At the r²SCAN level, CdSr2O3 (space group C2/c, no. 15) shows a cell volume per atom of 15.7 A^3/atom.

At the PBEsol+DMFT level, SrPtNi4 (space group P-6m2, no. 187) shows a largest screened d-shell local moment in the paramagnetic phase of 0.575 μB, a largest instantaneous d-shell magnetic moment of 1.028 μB and a mass enhancement factor of 2.651.

At the PBEsol0 level, CsIn4I5 (space group R-3m, no. 166) shows a cell volume per atom of 43.3 A^3/atom.

According to r²SCAN, rhombohedral perovskite LaAlO3 (strained +3% in shear between [0001] and [11-20]) has an average nearest-neighbour interatomic distance of 2.017 Å, a shortest La nearest-neighbour distance of 2.501 Å and a longest La bond length in the first coordination shell of 2.919 Å.

According to r²SCAN, Sc5Bi4S (space group I4/mmm) (on the lattice of Sc5Sb4S) has an elastic constant C33 of 193.9 GPa, an elastic constant C44 of 30.70 GPa, an isotropic Poisson ratio (VRH) of 0.273, a polycrystalline longitudinal sound velocity of 4.350 km s⁻¹, a speed of sound (shear waves, polycrystal) of 2.429 km s⁻¹ and a ΘD (elastic) of 279.2 K.

According to MGGAC, Hf2TeSH2Br2 (space group Pm) (remark: doubtful) has an electron effective mass of 0.80 mₑ.

According to r²SCAN+D3(BJ), MgIn2S4 (space group R-3m, no. 166) has an elastic constant C13 of 16.92 GPa, an elastic constant C33 of 51.04 GPa, an elastic constant C44 of 11.43 GPa and an isotropic Poisson ratio (VRH) of 0.298.

According to PET-OMat-S (machine-learned potential), Ag2HgSnSTe3 (space group Cm, no. 8) (ε_biax = +1.6% in the (010) plane) has an E_strain of 3.088 meV per atom and an average in-plane stress (tensile positive) of 0.943 GPa.

According to GGA-PBEsol, CrCo12Sn3 (space group P4/mmm) (remark: doubtful) has a D(E) averaged from about 0.4 eV below to about 0.4 eV above EF of 1.457 states/eV per atom, a spin polarization near the Fermi level of -55.98 % and a maximum site-projected spin moment of 1.186 μB.

According to SOGGA11, SrGeN2O8 (space group C2/m, no. 12) has an E_form of -0.44 eV per atom.

At the GGA-PBEsol level, TiFe2In (space group P4/mmm) shows a B0 of 177 GPa.

According to GGA-PBEsol, SrCaV2O7 (space group C2, no. 5) (in the CaCdV2O7 lattice) has a computed energy gap of 3.32 eV.

At the r²SCAN level, Pd8AgAu (space group P2/m, no. 10) (in the Cu8AgAu lattice) shows a D(E) averaged from about 0.2 eV below to about 0.2 eV above EF of 1.347 states/eV per atom, a G_VRH of 88.61 GPa, a Young's modulus (Voigt–Reuss–Hill average) of 248.2 GPa, an isotropic Poisson ratio (VRH) of 0.400, a polycrystalline longitudinal sound velocity of 5.983 km s⁻¹ and a speed of sound (shear waves, polycrystal) of 2.439 km s⁻¹.

At the rev-vdW-DF2 level, SnPtS2Te2 (space group P2/m) (-1.2% biaxial strain in the (001) plane) shows a longest Pt bond length in the first coordination shell of 2.708 Å and an out-of-plane strain ε⊥ for the (001) orientation of 0.867 %.

At the PET-OMat-S (machine-learned potential) level, SnSe3 (space group P4/nmm) shows an elastic constant C44 of 6.95 GPa and an isotropic Poisson ratio (VRH) of 0.317.

At the PET-OMat-S (machine-learned potential) level, Ca3Ni7SiGe (space group R-3m, no. 166) (ordered R-3m structure with 0% unlike-atom pairs) shows a cell volume per atom of 15.1 A^3/atom.

At the PET-OMat-S (machine-learned potential) level, Li2MnSnSe4 (space group I-4, no. 82) (ε_biax = +3% in the (110) plane) shows a cell volume per atom of 26.9 A^3/atom.

According to LDA, FePd2Ga (space group P4/mmm, no. 123) has a cell volume per atom of 13.3 A^3/atom.

At the PET-MAD-S 1.6 (machine-learned potential) level, LiAgScAlSe4 (space group C2, no. 5) shows a cell volume per atom of 25.4 A^3/atom.

At the r²SCAN level, Sr2Li2TiSe5 (space group C2/m, no. 12) shows a reciprocal of the direction-averaged inverse hole effective mass of 0.529 mₑ.

According to r²SCAN, MnSb4Se7 (space group C2/m, no. 12) (spin spiral, turn angle 120°) has a maximum site-projected spin moment of 4.384 μB.

According to r²SCAN-L, SrSnSe3 (space group Pm-3m, no. 221) has a D(E) averaged from about 0.2 eV below to about 0.2 eV above EF of 0.521 states/eV per atom.

At the HSE06 level, AgCoRhF6 (space group P312, no. 149) shows a maximum site-projected spin moment of 2.639 μB and a median optical transition energy E_med of 9.689 eV.

According to r²SCAN, RaVF6 (space group R-3m) has a cell volume per atom of 14.8 A^3/atom.

According to r²SCAN, double perovskite Ba2FeMoO6 (space group Fm-3m) has a D(E) averaged from about 0.2 eV below to about 0.2 eV above EF of 0.182 states/eV per atom, a spin polarization near the Fermi level of -100 % and a maximum site-projected spin moment of 3.890 μB. In the lab, it shows an ordered moment of 4.1 μB (for Fe, 10 K, neutron powder diffraction).

According to HSE06, HfV2N (space group P4/nmm) has an E_form of -0.94 eV per atom.

At the WC level, ScFeC2 (space group P4/nmm, no. 129) shows a cell volume per atom of 10.0 A^3/atom.

According to HSE06, Ti3MoGa2 (space group Cmmm, no. 65) has a min. optical phonon freq. at Γ (imag. as negative) of 107.4 cm^-1.

According to WC, Zn2MoO4 (space group C2/c, no. 15) (+2.4% strain along [010], no Poisson relaxation) (remark: doubtful) has an electron effective mass of 0.51 mₑ.

According to r²SCAN, K3SiF7 (space group P4/mbm, no. 127) has an a-axis lattice constant of 7.610 Å, a lattice parameter c of 5.521 Å, a density ρ of 2.892 g/cm3 and an average nearest-neighbour interatomic distance of 2.059 Å. Experiment gives it a = 7.74, c = 5.564 Å (K3SiF7 type).

According to AM05, LaSb2 (space group P4/nmm, no. 129) has a D(E) averaged from about 0.4 eV below to about 0.4 eV above EF of 0.654 states/eV per atom.

According to r²SCAN, Ba4Zr3Se10 (space group I4/mmm, no. 139) has a computed lowest direct band-gap energy E_dir of 0.774 eV.